DFT results

Calculations on copper divanadate (space group C2/m) with r2SCAN+U yield a max. atomic-sphere spin moment m_s of 0.71 Bohr magnetons. Experiment gives Cu2V2O7 (Fdd2) an ordered moment of 0.84 μB (for Cu, 5 K, neutron powder diffraction).

With r2SCAN+U, we obtain for MnTiSb2O8 (space group Cmmm) a max. atomic-sphere spin moment m_s of 4.19 Bohr magnetons.

With r2SCAN, we obtain for La2FeB10 (space group Pbam) a max. atomic-sphere spin moment m_s of 1.20 Bohr magnetons and a ΔE (lowest non-altermagnetic order minus lowest altermagnetic order) of -18 meV per magnetic atom.

With r2SCAN, we obtain for Ca4MgRu (space group C2/c) a max. atomic-sphere spin moment m_s of 0.87 Bohr magnetons.

Calculations on CsCdCo2Br8 (space group R-3) with r2SCAN+U+rVV10 yield a max. atomic-sphere spin moment m_s of 2.61 Bohr magnetons.

Calculations on Pb2NpO5 (space group Immm) with r2SCAN+U yield a max. atomic-sphere spin moment m_s of 1.07 Bohr magnetons.

With r2SCAN+rVV10, we obtain for Ba2GdInSe5 (space group Cmc21) a max. atomic-sphere spin moment m_s of 6.98 Bohr magnetons and a ΔE (lowest non-altermagnetic order minus lowest altermagnetic order) of -0.9 meV per magnetic atom.

With r2SCAN, we obtain for ZrNbO4 (space group P21/c) a max. atomic-sphere spin moment m_s of 0.45 Bohr magnetons and a ΔE (lowest non-altermagnetic order minus lowest altermagnetic order) of -23 meV per magnetic atom.

Calculations on Cu2Sc2O5 (space group Pna21) with r2SCAN yield a max. atomic-sphere spin moment m_s of 0.64 Bohr magnetons, an avg. spin splitting (VBM − 1 eV to VBM) of 0.003 eV, an average spin splitting in the lowest 1 eV of unoccupied states of 0.00 eV and a ΔE (lowest non-altermagnetic order minus lowest altermagnetic order) of 0.7 meV per magnetic atom.

With r2SCAN+U, we obtain for rutile nickelous fluoride (space group P42/mnm) a max. atomic-sphere spin moment m_s of 1.75 Bohr magnetons, an avg. spin splitting (VBM − 1 eV to VBM) of 0.048 eV, an average spin splitting in the lowest 1 eV of unoccupied states of 0.040 eV and a ΔE (lowest non-altermagnetic order minus lowest altermagnetic order) of 4.4 meV per magnetic atom. Measurements on it find an ordered moment of 2 μB (rutile, for Ni).

With r2SCAN, we obtain for fcc plutonium a max. atomic-sphere spin moment m_s of 4.83 Bohr magnetons.

With r2SCAN, we obtain for HfCrGe (space group Pnma) a max. atomic-sphere spin moment m_s of 2.83 Bohr magnetons and a ΔE (lowest non-altermagnetic order minus lowest altermagnetic order) of -197 meV per magnetic atom.